Computed values

Formula	Space group	System	experiment	Method	Remark	Result
YSc4GaN6	#99	uniaxial strain ∥ [001]: -2%	-	SevenNet-l3i5+D3(BJ) (machine-learned potential)	-	total energy per atom referenced to zero strain 3.498 meV atom⁻¹; uniaxial stress (tension positive) -5.377 GPa
GaAl2InO6	Cm	+1% biaxial strain in the (001) plane	-	PBE	-	total energy per atom referenced to zero strain 1.125 meV atom⁻¹; mean in-plane stress σ∥ (positive = tensile) 2.057 GPa
MnFe4Co3	Pm	-1.5% uniaxial strain along [001], other dimensions held	-	PBEsol	-	average nearest-neighbour interatomic distance 2.396 Å; minimum first-shell distance around Mn 2.394 Å; longest Mn–neighbour distance in the first coordination sphere 2.441 Å
In2AlAs3	P3m1	-	-	PBEsol	-	lattice constant a 4.204 Å; c 10.30 Å; mass per unit volume 5.072 g/cm3; average nearest-neighbour interatomic distance 2.540 Å; minimum first-shell distance around In 2.600 Å; longest In–neighbour distance in the first coordination sphere 2.639 Å
Al3P2As	#156	-	-	PBEsol	-	atomic volume 21.2 A^3/atom
MgCdZn2Te4	#6	-	-	MACE-MPA-0+D3(BJ) (machine-learned potential)	-	lowest Γ-point phonon frequency excluding acoustic modes (imaginary reported as negative) 26.85 1/cm
BC2N	#17	at 6 GPa	-	GW (G0W0@PBE)	-	calculated minimum direct band gap 3.558 eV
Li3PSeS3	Ama2	-	-	RPBE	doubtful: it includes the strain energy of another functional's geometry	formation energy per atom -0.84 eV per atom
Li2MnF6	#136	(001) in-plane biaxial strain of -1.6%	-	PBEsol	-	lattice constant a 4.497 Å; c 8.859 Å; mass per unit volume 3.389 g/cm3; average nearest-neighbour interatomic distance 1.846 Å; minimum first-shell distance around F 1.810 Å; longest F–neighbour distance in the first coordination sphere 2.040 Å
Cd2SnMgO4	#25	-	-	PBE	-	atomic volume 16.4 A^3/atom
WSeTe	#187	-	-	rev-vdW-DF2	-	lattice constant a 3.416 Å; c 27.22 Å; mass per unit volume 9.426 g/cm3; average nearest-neighbour interatomic distance 2.630 Å; minimum first-shell distance around Se 2.562 Å; longest Se–neighbour distance in the first coordination sphere 2.570 Å
ordered Mg0.25Zn0.75O	#8	(100) in-plane biaxial strain of -1.5%	-	PET-OMAD-S (machine-learned potential)	-	total energy per atom referenced to zero strain 3.650 meV atom⁻¹; mean in-plane stress σ∥ (positive = tensile) -3.192 GPa
CaCoNiAs2	#119	-	-	PBE	-	D(E) averaged from about 0.2 eV below to about 0.2 eV above EF 0.737 states/eV per atom; spin polarization near the Fermi level -35.37 %; maximum local spin moment 0.719 μ_B
Sn3Sb2	#224	(001) in-plane biaxial strain of -1%	-	WC	doubtful: the k-mesh, or the interpolation on it, may be too coarse	D(E) averaged from about 0.2 eV below to about 0.2 eV above EF 0.319 states/eV per atom
Ag2AuSn	#25	-	-	SevenNet-0 (machine-learned potential)	-	G_VRH 7.84 GPa; Hill-averaged Young's modulus 22.73 GPa
Ba2FeNbO6	#123	at 7.5 GPa	-	LDA	-	net magnetization 0.35 μB per atom
Zr4Nb3N7	#12	-	-	LDA	-	D(E) averaged from about 0.4 eV below to about 0.4 eV above EF 0.364 states/eV per atom
2H-Si	-	uniaxial strain ∥ [1-100]: +0.5%	-	PET-OMat-S (machine-learned potential)	-	lowest Γ-point phonon frequency excluding acoustic modes (imaginary reported as negative) 118.7 1/cm
LiAg2Sb	Fm-3m	-	-	r²SCAN	-	D(E) averaged from about 0.2 eV below to about 0.2 eV above EF 0.092 states/eV per atom
Sn2Pb3SeTe4	#8	-	-	PBE	doubtful: it includes the strain energy of another functional's geometry	formation energy per atom -0.36 eV per atom
fluorite CaF2	-	at 2.5 GPa	CaF2 (Fm-3m) at ambient pressure: volume = 13.50 Å³/atom (100 K, diffraction)	PBEsol	-	atomic volume 12.9 A^3/atom
wurtzite GaN	P63mc	-1% biaxial strain in the (0001) plane	-	PBE	-	total energy per atom referenced to zero strain 2.949 meV atom⁻¹; mean in-plane stress σ∥ (positive = tensile) -4.069 GPa
ordered Sc0.8Al0.2N	#71	(010) in-plane biaxial strain of +0.8%	-	PBEsol	-	lattice constant a 3.124 Å; lattice parameter b 4.412 Å; c 15.60 Å; mass per unit volume 4.275 g/cm3; average nearest-neighbour interatomic distance 2.176 Å; minimum first-shell distance around N 2.132 Å
Sn3Ge4SeTe6	#8	(001) in-plane biaxial strain of -1%	-	TASK	-	calculated minimum direct band gap 0.567 eV